First-principles data

| crystal | symmetry | system | functional | remark | result | experiment |
|---|---|---|---|---|---|---|
| ordered Sn0.5Si0.5P | I-42d | - | DFT (PBEsol) | - | energy of formation 0.01 eV per atom | - |
| C10Br8 | P21/c | - | HSE06+D3(BJ) | - | calculated smallest direct gap 2.746 eV; hole mass (harmonic mean over directions) 1.815 m_e | - |
| γ-TeO2 | - | +2% axial strain in the [001] direction | rVV10 | - | volume 15.7 Å³ per atom | unstrained TeO2 (P212121): volume 15.23 Å³/atom (diffraction) |
| Hg2Pb4SeTe5 | P3m1 | - | PET-OMAD-S+D3(BJ) (machine-learned potential) | without LO-TO splitting | top optical phonon 146 cm⁻¹ | - |
| SnSHCl | R3m | - | r2SCAN+D3(BJ) | - | energy of formation -0.08 eV per atom | - |
| V6Ga2C | P4/mmm | - | DFT (PBEsol) | - | bulk modulus 200 GPa | - |
| RbAlPH | P63mc | - | PET-OMAD-S (machine-learned potential) | - | volume 21.3 Å³ per atom | - |
| VPtGe | P21/m | - | SevenNet-l3i5 (machine-learned potential) | doubtful: it relaxed to a cell whose proportions differ from the given one's by over 8% | shear modulus (Hill average) 34.59 GPa; Young's modulus (Hill average) 97.20 GPa; Poisson's ratio (Hill average) 0.405; longitudinal speed of sound in a polycrystal 4.223 km/s; transverse speed of sound in a polycrystal 1.686 km/s; elastic Debye temperature 233.2 K | - |
| argyrodite Li6PS5Cl | - | - | hybrid DFT (HSE06) | - | calculated smallest direct gap 3.540 eV | band gap 3.88 eV (powder, UV-vis diffuse reflectance) |
| Ce2CuO4 | I4/mmm | - | DFT (r2SCAN) | - | energy of formation -2.95 eV per atom | - |
| Zn3Se2Te | P31m | - | PET-OMAD-S (machine-learned potential) | - | shear modulus (Hill average) 25.56 GPa; Young's modulus (Hill average) 66.62 GPa; elastic constant C11 92.45 GPa; elastic constant C12 42.82 GPa; elastic constant C13 31.46 GPa; elastic constant C33 111.1 GPa | - |
| Hf2Al2C3 | C2/m | - | MACE-MPA-0 (machine-learned potential) | - | energy of formation -0.49 eV per atom | - |